A sheet of HfSSe in P3m1, No. 156 (2 layers) was studied in HSE06@PBE, where its calculated minimum direct band gap equals 2.537 eV.
MgCdZn4O6 in Cm was studied in LDA (remark: doubtful: it includes the strain energy of another functional's geometry), where its alloy formation enthalpy from the Cm parent compounds MgZn<sub>2</sub>O<sub>3</sub> and CdZn<sub>2</sub>O<sub>3</sub> equals -1.761 meV atom⁻¹.
ordered HgTe<sub>0.25</sub>Se<sub>0.75</sub> in P-43m, No. 215 was studied in PBEsol, where its ρ equals 7.970 g/cm³, its average distance from each atom to its closest neighbor equals 2.690 Å, its cell length a equals 6.241 Å, its average distance d<sub>avg</sub> from Te to the 4 nearest atoms equals 2.784 Å and its average distance d<sub>avg</sub> from Se to the 4 nearest atoms equals 2.677 Å.
InGa<sub>3</sub>Al<sub>2</sub>P<sub>6</sub> in Pmm2, No. 25 was studied in PBEsol, where its calculated largest E<sub>g</sub> near the Fermi energy equals 1.280 eV and its calculated HOMO-LUMO gap equals 1.280 eV.
Within r2SCAN, AuIn<sub>2</sub>Ag<sub>2</sub> in Fmm2, No. 42 is found to have a DOS within ~0.4 eV of E<sub>F</sub> of 0.270 states/eV per atom.
Within PBE, Li<sub>2</sub>IrReO<sub>6</sub> in R-3, No. 148 is found to have a mean atomic volume of 10 Å^3/atom.
Al<sub>6</sub>P<sub>4</sub>SbAs (010) in Cm, No. 8 (17.9 Å film) was studied in PBE, where its electron affinity χ equals 4.4 eV.
Within PBEsol, neutral V<sub>Li</sub> in LiIrAl<sub>2</sub> in Fm-3m, No. 225 (32-atom cell, from the pure elements) is found to have a formation energy of 0.7 eV.
Within PBEsol, a sheet of VSnS<sub>4</sub> in C2/m, No. 12 (2 layers) is found to have a calculated energy gap of 0.0 eV.
Within PBEsol, scandium-site mercury in TlScS2 in P6_3/mmc (1-in-8 doping, with +1% equibiaxial strain parallel to (0001)) is found to have a cell length a of 3.766 Å, a unit-cell parameter c of 14.56 Å, a mean distance between the dopant and its 6 nearest neighbours of 2.695 Å and a lattice volume change on a per-atom basis of -0.573 %.
ScVB<sub>2</sub> (010) in P2<sub>1</sub>/m, No. 11 (9.2 Å film) was studied in PBEsol, where its surface energy equals 2.9 J/m².
The (001) face of copper (Cu) (3.6 Å film) was studied in r²SCAN+rVV10, where its DOS within ~0.2 eV of E<sub>F</sub> equals 0.323 states/eV per atom.
Within r²SCAN+D3(BJ), Mg<sub>4</sub>SnSiO<sub>8</sub> in F-43m, No. 216 (remark: doubtful: it includes the strain energy of another functional's geometry) is found to have an alloy formation enthalpy from the Fd-3m parent compounds Mg<sub>2</sub>SiO<sub>4</sub> and Mg<sub>2</sub>SnO<sub>4</sub> of 29.87 meV atom⁻¹.
Within PBE+D3, cubic barium stannate is found to have a mean atomic volume of 15 Å^3/atom. Experimentally, BaSnO3 (Pm-3m) has a volume of 13.87 Å³/atom (diffraction).
A sheet of Sn<sub>3</sub>S<sub>2</sub>Se<sub>4</sub> was studied in HSE06, where its IP equals 6.7 eV.
IrRh<sub>2</sub>Al<sub>3</sub> in C2/m, No. 12 was studied in PBEsol (remark: without LO-TO splitting), where its highest-frequency Γ mode without LO–TO splitting equals 359 cm⁻¹.
Neutral La<sub>i</sub> in La<sub>4</sub>Sb<sub>3</sub> in I-43d, No. 220 (28-atom cell) was studied in PBE+D4, where its DOS within ~0.4 eV of E<sub>F</sub> equals 0.852 states/eV per atom.
Within r²SCAN+SOC, a neutral Li-on-Ag antisite in Li6AgZn in R-3m (32-atom cell) is found to have a DOS within ~0.4 eV of E<sub>F</sub> of 0.397 states/eV per atom.
Within MACE-MPA-0 (machine-learned potential), neutral S<sub>Te</sub> in Mg<sub>4</sub>SSe<sub>2</sub>Te in Cm, No. 8 (32-atom cell, from the pure elements) is found to have a formation energy of -1.0 eV.
MnFe<sub>3</sub> (11-20) in P-6m2, No. 187 (6.1 Å film) was studied in PBEsol (remark: doubtful), where its E<sub>vac</sub> − E<sub>F</sub> equals 4.5 eV.
The (110) face of gadolinium monosulfide (GdS) in Fm-3m, No. 225 (9.8 Å film) was studied in r2SCAN (remark: not the ground state), where its calculated energy gap equals 0.0 eV.
A neutral Ni-on-Cu antisite in NiCu2 in I4/mmm (27-atom cell, Cu-rich) was studied in PBE, where its formation energy equals 0.0 eV.
Neutral V<sub>Mo</sub> in IrMoO<sub>5</sub> in Amm2, No. 38 (under +1.2% of biaxial strain in the (001) plane (on the ordered crystal's own axes), 28-atom cell, from the pure elements) was studied in PBE (remark: doubtful: it includes the strain energy of another functional's geometry), where its formation energy equals 8.1 eV.
Within PBEsol, Al<sub>Sn</sub> in CdSnSb<sub>2</sub> in R3m, No. 160 (1 in 7) is found to have a cell length a of 4.578 Å, a unit-cell parameter c of 22.36 Å, a mean distance between the dopant and its 4 nearest neighbours of 2.724 Å and a lattice volume change on a per-atom basis of -1.495 %.